First-principles data

Task: estimate the PBE result for CaMgS2 (R-3m).
Answer: mass per unit volume 2.605 g/cc, mean nearest-neighbour (NN) spacing 2.699 Å, a-axis length 3.871 Å, lattice constant c 18.94 Å and ⟨d⟩ from the Ca site to its 6 NNs 2.815 Å

Task: estimate the HSE06 result for ZrSnS3Se (P3m1).
Answer: calculated E_g^dir 1.976 eV

Task: estimate the rVV10 result for NbWAl10 (P312) (+3% (0001) biaxial strain).
Answer: average DOS within approximately ±0.4 eV of the Fermi level 0.315 states/eV per atom

Q: What does AM05+U give for MnAl2Te4 (Fmm2) (under biaxial strain of -2.4% in the (001) plane, other dimensions fixed)?
A: The magnetic moment per atom is 0.00 μB per atom.

Q: What does SevenNet-l3i5 (machine-learned potential) give for TiNb2CN2 (P3m1) (+2.4% uniaxial strain parallel to [11-20])?
A: The mean atomic volume is 10.8 Å³/atom.

In experiments on Pd (Fm-3m), the shear modulus is 44.1 GPa (polycrystal, 293 K), the Young's modulus is 121 GPa (fcc, 293 K, dynamic), the C11 is 224 GPa (single crystal, 298 K) and the C12 is 176.1 GPa (fcc, 0 K).
Q: What does PBE give for fcc Pd?
A: The average DOS within approximately ±0.2 eV of the Fermi level is 2.175 states/eV per atom, the Fermi velocity averaged over the Fermi surface is 2.833 10⁵ m/s, the Voigt–Reuss–Hill shear modulus is 47.25 GPa, the isotropic Young's modulus in the Voigt–Reuss–Hill (VRH) scheme is 129.6 GPa, the elastic stiffness c11 is 202.7 GPa and the elastic stiffness c12 is 150.1 GPa.

Task: estimate the PBEsol result for SnSiO4 (P2) (-4.5% uniaxial strain parallel to [010]).
Answer: electron band mass 0.44 m_e

Task: estimate the rev-vdW-DF2 result for HgSn2ZnO4 (Imm2) (at a pressure of 3 GPa).
Answer: mean atomic volume 15.6 Å³/atom

Q: What does PET-OMat-S (machine-learned potential) give for Ge3Sn3N8 (Pm) (remark: without LO-TO splitting)?
A: The highest phonon wavenumber at q = 0 (without LO–TO splitting) is 807 cm^-1.

Task: estimate the PBEsol result for Ru2Ni2CuAl5 (P2/m) (-1.2% uniaxial strain parallel to [001]) (remark: doubtful).
Answer: average transverse strain 0.407 %

Task: estimate the PBE result for PtPd (R-3m).
Answer: average DOS within approximately ±0.2 eV of the Fermi level 1.982 states/eV per atom, Fermi velocity averaged over the Fermi surface 3.169 10⁵ m/s, intraband plasma frequency ω_p (isotropic average) 7.255 eV, unscreened plasma energy in the basal plane 7.439 eV, c-axis unscreened plasma energy 6.871 eV and product of resistivity and electron mean free path, averaged over directions 4.334 10⁻¹⁶ Ω m²

As measured, unstrained Si (diamond cubic, Fd-3m) has a highest zone-centre phonon of 520 cm⁻¹ (single crystal, micro-Raman).
Task: estimate the MACE-MPA-0 (machine-learned potential) result for Si-II (+1.5% uniaxial strain parallel to [110]) (remark: without LO-TO splitting).
Answer: highest phonon wavenumber at q = 0 (without LO–TO splitting) 248 cm^-1